Simulation summary

[PET-OMat-S (machine-learned potential)] CoNi3 (space group #123): cell volume per atom = 11 Å^3/atom
[PET-OMAD-S+D3(BJ) (machine-learned potential)] CdHfF6 (space group #225): cell volume per atom = 18 Å^3/atom
[PET-OMat-S (machine-learned potential)] V4InC2As (space group #187): cell volume per atom = 13 Å^3/atom
[PET-OMat-S (machine-learned potential)] Y6CoBiSb (space group P-6): cell volume per atom = 27 Å^3/atom
[r2SCAN meta-GGA] Mn2Co2Ni5 (space group C2/m): cell volume per atom = 11 Å^3/atom
[MS2] B1 lead(II) telluride: cell volume per atom = 34 Å^3/atom [measured: volume 29.18 Å³/atom (diffraction)]
[MACE-MPA-0 (machine-learned potential)] Ba2NiPtGe6 (space group #38): cell volume per atom = 22 Å^3/atom
[PET-MAD-S 1.6 (machine-learned potential)] Ag5Te2Se (space group #15): cell volume per atom = 27 Å^3/atom